Calculated properties

In the lab, HfS2 (1T, P-3m1) shows a highest zone-centre phonon of 340.2 cm⁻¹ (300 K, Raman scattering). At the SevenNet-l3i5 (machine-learned potential) level, hafnium disulfide (P42/nmc) (remark: without LO-TO splitting) shows a highest Γ-point phonon frequency of 360 1/cm.
At the PET-OMat-S (machine-learned potential) level, lithium yttrium telluride (LiYTe2) (R3m) shows an enthalpy of formation of -1.06 eV/atom.
In the lab, VO (Fm-3m) shows a = 4.08 Å and a density of 5.5 g/cm³. According to DFT (PBEsol), rock-salt vanadium monoxide has a lattice constant a of 4.127 Å, a theoretical density of 6.323 g/cm³ and a nearest-neighbor distance averaged over all atoms of 2.064 Å.
According to PET-MAD-S 1.6 (machine-learned potential), cesium rubidium iodide (CsRbI8) (Pc) has a lowest q = 0 optical phonon frequency ν_opt (minus sign if imaginary) of 13.74 1/cm.
At the SevenNet-0+D3(BJ) (machine-learned potential) level, LaAgSeTe (P21/c) shows a G_VRH of 22.63 GPa, an aggregate Young's modulus Y (VRH) of 60.48 GPa, a Poisson's ratio (Voigt–Reuss–Hill average) of 0.336, a polycrystalline longitudinal elastic wave velocity v_l of 3.524 km s⁻¹, a polycrystalline shear wave velocity of 1.752 km s⁻¹ and an elastic Debye temperature θ_D of 198.8 K.
At the LAK level, gold aluminum sulfide (AuAlS2) (R3m) shows a calculated E_gap of 0.00 eV.
According to PW91, Fe2MnPt3Ni2 intermetallic (Pmmm) has a magnetic moment per atom of 1.44 μB/atom.
According to RPBE, yttrium scandium aluminum oxide (YScAl2O6) (I-42m) has an average volume per atom of 10.2 Å³/atom.